Computed values

Task: estimate the r2SCAN meta-GGA result for jimboite (Mn3(BO3)2).
Answer: average volume per atom 10 Å3/atom
In the lab, it shows a volume of 10.35 Å³/atom (diffraction).

Q: What does HSE06 hybrid DFT give for LaScSe3 (Pnma)?
A: The average volume per atom is 26 Å3/atom.

Q: What does r2SCAN+rVV10 give for Cl3 Mo1 O1 (P-421m)?
A: The average volume per atom is 22 Å3/atom.

Q: What does r2SCAN meta-GGA give for Li11Sm3Os2 (P4/mmm)?
A: The average volume per atom is 22 Å3/atom.

Task: estimate the r2SCAN+U result for orthorhombic EuFeO3.
Answer: average volume per atom 12 Å3/atom
Experimentally, it has a volume of 11.57 Å³/atom (diffraction).

Task: estimate the DFT (PBE) result for Ho1 Rb1 Se2 (R-3m).
Answer: average volume per atom 31 Å3/atom
As measured, it has a volume of 29.92 Å³/atom (273 K, diffraction).

Task: estimate the r2SCAN+rVV10 result for Cs1 Na1 Se3 (Cmc21) (spin polarization neglected).
Answer: average volume per atom 31 Å3/atom

Task: estimate the r2SCAN meta-GGA result for Ca6 O9 Y2 (P-31m).
Answer: average volume per atom 15 Å3/atom